DFT results

We ran optB88-vdW on Al3 Ru2 [P-3m1] and found that its volume is 15.6 Å³/atom.

We ran GFN1-xTB (tight binding) on rhombohedral graphite (C) [R-3m] (at 4 GPa) and found that its volume is 7.7 Å³/atom. When C (R-3m) at ambient pressure is measured, the volume is 8.74 Å³/atom (diffraction).

We ran PET-OMat-S (machine-learned potential) on C54 TiSi₂ [Fddd] (uniaxially strained by +2.4% along [001]) and found that its volume is 14.4 Å³/atom. Experiment gives unstrained TiSi2 (Fddd) a volume of 14.14 Å³/atom (diffraction).

We ran DFT-PBEsol on ZnGa2S4 [I-42m] and found that its volume is 20.3 Å³/atom.

When YScAlN3 [P3m1] is calculated with DFT-PBEsol, the volume is 11.2 Å³/atom.

We ran HISS on Ge1 O4 V1 [I-4] (uniaxially strained by -3% along [001]) and found that its volume is 18.4 Å³/atom.

When C5 N1 Y4 Zr2 [Cm] is calculated with DFT-r2SCAN, the volume is 14.9 Å³/atom.

When Cs2NaZnF6 [Fm-3m] (at 4 GPa) is calculated with DFT-HSE06, the volume is 15.6 Å³/atom.

We ran DFT (LDA) on V2Ru [P4/mmm] and found that its volume is 12.8 Å³/atom.

We ran PET-OMat-S (machine-learned potential) on HfNbC2 [R-3m] (+1% biaxial strain in the (11-20) plane) and found that its volume is 12.1 Å³/atom.

When Mo4 Ta2 W3 [P-3m1] is calculated with AM05, the volume is 15.7 Å³/atom.

When Cu1 In1 Zr4 [P4/mmm] is calculated with DFT-PBEsol, the volume is 20.3 Å³/atom.

When Sc3 Si2 Zn4 [P-62m] is calculated with r2SCAN+SOC, the volume is 16.4 Å³/atom.

We ran r2SCAN+D3(BJ) on Hf1 S1 Se1 [P3m1] (at p = 4 GPa) and found that its volume is 21.7 Å³/atom.

We ran DFT-r2SCAN on spinel CdGa2O4 [Fd-3m] and found that its volume is 11.5 Å³/atom.

We ran DFT-HSE06 on ordered HfTa₀.₅Nb₂.₅S₆ [P1] and found that its volume is 21.1 Å³/atom.

When TiTa2W [Immm] is calculated with DFT-r2SCAN, the volume is 17.2 Å³/atom.

When La3 Mg1 Y2 [P4/mmm] (uniaxially strained by +1.5% along [110]) is calculated with optB88-vdW, the volume is 33.2 Å³/atom.

We ran HISS on Ag2 Mg1 Sr3 [P4/mmm] and found that its volume is 33.5 Å³/atom.

We ran DFT-r2SCAN on wurtsalt ZnZrN₂ [P3m1] (at p = 5 GPa) and found that its volume is 12.0 Å³/atom.

We ran DFT-PBEsol on MoRu2Ni [P4/mmm] and found that its volume is 13.0 Å³/atom.

When InGa3PAs3 [P3m1] is calculated with PET-OMAD-S (machine-learned potential), the volume is 23.4 Å³/atom.

When Al3 As1 Sb2 [P-4m2] is calculated with DFT-r2SCAN, the volume is 27.2 Å³/atom.

When C3 Hf1 Nb1 Ti1 [Imm2] is calculated with vdW-DF-C09, the volume is 11.2 Å³/atom.